At the N12 level, CsSbSe2 (R3m) shows an E_form of -0.6 eV per atom.
At the HSE level, tetragonal In₄As₂PSb (I4̄, #82) shows an E_form of -0.3 eV per atom.
According to HSE, monoclinic CdZn₃SeTe₂S (Pm, #6) has an E_form of -0.7 eV per atom.
At the r²SCAN level, tetragonal PbHg₂MgTe₄ (I4̄, #82) shows an E_form of -0.4 eV per atom.
At the r²SCAN level, LaNiGa (P-6m2) shows an E_form of -0.5 eV per atom.
According to rVV10, rhombohedral GaSnSbTe₄ (R3m, #160) has an E_form of -0.2 eV per atom.
At the r2SCAN+rVV10 level, monoclinic PtSeS (P2/m, #10) shows an E_form of -0.5 eV per atom.
At the rVV10 level, trigonal Hf₂SnS₄Se₂ (P3m1, #156) shows an E_form of -1.2 eV per atom.
At the PET-MAD-S 1.6 (machine-learned potential) level, cubic LiZrPtGa (F4̄3m, #216) shows an E_form of -0.9 eV per atom.
At the HSE level, tetragonal gadolinium oxide fluoride (P4/nmm, #129) shows an E_form of -3.8 eV per atom. In the lab, GdOF (R-3m) shows a formation enthalpy of -1201 kJ/mol (powder, 298 K, oxide melt drop solution calorimetry).
According to SCAN, cubic Hf₂MoPd (Fm3̄m, #225) has an E_form of -0.5 eV per atom.
At the HSE level, tetragonal Sr₃Al₂S₆ (I4/mmm, #139) (remark: doubtful: it includes the strain energy of another functional's geometry) shows an E_form of -1.7 eV per atom.
According to r²SCAN, TlAlMo2O8 (P-3m1) has an E_form of -2.3 eV per atom.
At the GGA-PBEsol level, orthorhombic Mg₃HgO₄ (Cmmm, #65) shows an E_form of -2.1 eV per atom.
According to r2SCAN+D3(BJ), InBr2Cl (P1) has an E_form of -1.3 eV per atom.
At the GGA-PBEsol level, tetragonal InGaAs₂ (P4/nmm, #129) shows an E_form of 0.0 eV per atom.